PdSn in P2₁/m by DFT (r2SCAN) -> ΔE_f -0.42 eV atom⁻¹
FeMnO3 in P21/m, at 4 GPa by DFT (r2SCAN) -> largest single-site spin moment (m_max) 3.742 μB
AlHfTaO₆ in P4₂nm by MACE-MPA-0 (machine-learned potential) -> bulk modulus 202 GPa
Mn₄Cu₃Al in Immm, at 12 GPa by DFT (PBEsol) -> near-Fermi-level density of states (DOS, window half-width ≈ 0.2 eV) 0.797 states/eV per atom
Fe₂NiZnC in P4/mmm by PET-OMat-S (machine-learned potential) -> ΔE_f -0.03 eV atom⁻¹
ordered Hg₀.₆Cd₀.₄Te in R3̄m, on the lattice of Hg3Zn2Te5 by DFT (PBEsol) (remark: doubtful: the k-mesh, or the interpolation on it, may be too coarse) -> near-Fermi-level density of states (DOS, window half-width ≈ 0.2 eV) 0.467 states/eV per atom
Sn3Sb2Se6 in P-31m by hybrid DFT (HSE06) -> calculated band gap E_g 0.00 eV
Sr2Mg2SiGa in P21/m by DFT (r2SCAN) -> crystal density 3.325 g/cm3, average nearest-neighbour interatomic distance 2.986 Å, lattice parameter a 8.995 Å, lattice constant b 4.499 Å, unit-cell parameter c 9.052 Å, β angle of the conventional unit cell 118.7 °
Sc₄SiPS₂ in F222 by BEEF-vdW -> near-Fermi-level density of states (DOS, window half-width ≈ 0.4 eV) 0.266 states/eV per atom
Pb3SnTe4 in Cmmm by hybrid DFT (HSE06) -> calculated direct gap E_g,dir 0.777 eV
Ga₄N₃P in Cm by DFT (LDA) -> ΔE_f -0.42 eV atom⁻¹
Mn6SiGeC2 in I-42m, +3% biaxial strain in the (001) plane by DFT (LDA) -> near-Fermi-level density of states (DOS, window half-width ≈ 0.2 eV) 0.870 states/eV per atom, spin polarization near the Fermi level -7.74 %, largest single-site spin moment (m_max) 2.335 μB
HfIrAg in Cmcm by OFR2 -> ΔE_f -0.52 eV atom⁻¹
Ba₂CoZnO₂S₂ in P3m1, +2.4% biaxial strain in the (0001) plane by DFT (r2SCAN) -> magnetization M 0.38 μ_B/atom
Sr2YO3 in P-3m1, P3m1 order with 17% unlike pairs by SevenNet-l3i5 (machine-learned potential) -> E − E(P3̄m1 order, 33% unlike pairs) -18.60 meV/atom
Zr4LiC2Bi in P-6m2 by DFT (PBEsol) -> ΔE_f -0.56 eV atom⁻¹
YAlCu2O2Se2 in P4mm by DFT (r2SCAN) -> cell volume per atom 15.3 Å³ per atom
TiMo₄ in C2/m, +2% biaxial strain in the (010) plane by DFT (r2SCAN) -> lattice parameter a 13.14 Å, lattice constant b 4.343 Å, unit-cell parameter c 2.831 Å, crystal density 8.958 g/cm3, average nearest-neighbour interatomic distance 2.682 Å, minimum first-shell coordination distance d_min of Ti 2.726 Å
HfNF in R3̄m by DFT (PBEsol) -> cell volume per atom 11.4 Å³ per atom
IrSb₃Se₃S₅ in Cm by rev-vdW-DF2 -> cell volume per atom 23.4 Å³ per atom
HfZr₂S₃Se₃ in R3 by DFT (LDA) -> median photon energy of the optical transitions 2.307 eV
L12 YPt3 in Pm-3m by PET-OMAD-S (machine-learned potential) (remark: without LO-TO splitting) -> top zone-centre optical mode 200 cm^-1
triclinic CaGe₂O₅, -2.25% biaxial strain in the (001) plane by DFT (PBEsol) -> cell volume per atom 11.0 Å³ per atom [experiment: unstrained CaGe2O5 (P-1): volume 11.35 Å³/atom (diffraction)]
Cs₃Rb₂AuSbAs in R3m by MS0 -> direction-averaged hole mass m_h (harmonic mean) 1.094 m_e
ordered TiS₁.₅Te₀.₅ in P3m1, at 6 GPa by r2SCAN+D3(BJ) -> relative volume change -10.77 %
BaTiP2 in R-3m by RPA@r2SCAN -> ΔE_f -1.02 eV atom⁻¹
Na₂PdBr₆ in R3̄ by HSE06+D3(BJ) -> ΔE_f -1.12 eV atom⁻¹
LaSiNbO₆ in P3̄1c by DD-PBE0 -> calculated direct gap E_g,dir 5.495 eV
Al6MoO12 in R-3 by DFT (PBEsol) (remark: doubtful) -> direction-averaged hole mass m_h (harmonic mean) 1.002 m_e
thallium(I) nitrite in P3₁21, +2.4% biaxial strain in the (0001) plane, other dimensions held by DFT (r2SCAN) -> electron effective mass m* 1.16 m_e
MnPt9Au2 in P4/mmm, -1.5% biaxial strain in the (100) plane by PBEsol+DMFT -> calculated band gap E_g 0.00 eV
YAgAl in Imm2 by N12 -> cell volume per atom 21.1 Å³ per atom